With PBEsol+D3(BJ), we obtain for trigonal MgZn₂Sb₂ [P-3m1] a volume of 21.9 Å³ per atom.
Calculations on tetragonal SrZnSi₃ [I4mm] with r²SCAN+SOC yield a volume of 19.3 Å³ per atom.
With HSE12, we obtain for La3AuIn2 [P4/mmm] a volume of 29.6 Å³ per atom.
Calculations on orthorhombic Mg₃CdO₄ [Pmmm] (-0.75% uniaxial strain along [100]) with vdW-DF3-opt1 yield a volume of 10.4 Å³ per atom.
With PBEsol, we obtain for monoclinic Hf₂Zr₄BC₃ [C2] (remark: doubtful: it relaxed to a cell whose proportions differ from the given one's by over 8%) a volume of 15.4 Å³ per atom.
Calculations on rhombohedral BeZnSe₂ [R3m] with PBEsol yield a volume of 19.6 Å³ per atom.
With PET-OMat-S (machine-learned potential), we obtain for tetragonal CdZnS₂ [P-4m2] (-0.8% uniaxial strain along [001]) a volume of 23.0 Å³ per atom.
In experiments on unstrained LaFeGe3 (I4mm), the volume is 19.01 Å³/atom (295 K, diffraction). With r2SCAN, we obtain for LaFeGe3 [I4mm] (-0.75% biaxial strain in the (001) plane) a volume of 18.6 Å³ per atom.
With r2SCAN, we obtain for ScTaGa [P4/nmm] a volume of 19.4 Å³ per atom.
Experiment gives VB (Cmcm) a volume of 9.16 Å³/atom (295 K, diffraction). With vdW-DF3-opt2, we obtain for CrB-type VB a volume of 9.0 Å³ per atom.
With PET-MAD-S 1.6 (machine-learned potential), we obtain for Mg2In2O5 [R3m] (+3% uniaxial strain along [0001]) a volume of 13.2 Å³ per atom.
Calculations on triclinic KLa₂TaS₄O₂ [P-1] with BLYP yield a volume of 24.6 Å³ per atom.
With PBEsol, we obtain for tetragonal SnCaF₄ [P4/mmm] a volume of 14.7 Å³ per atom.
With rVV10, we obtain for hexagonal HfTe₂ [P6₃mc] (at 3 GPa) a volume of 29.3 Å³ per atom.
With OFR2, we obtain for orthorhombic In₅P₂As₃ [Imm2] a volume of 27.0 Å³ per atom.
With TM, we obtain for monoclinic CsKPdI₂Cl₂ [P2/m] a volume of 35.8 Å³ per atom.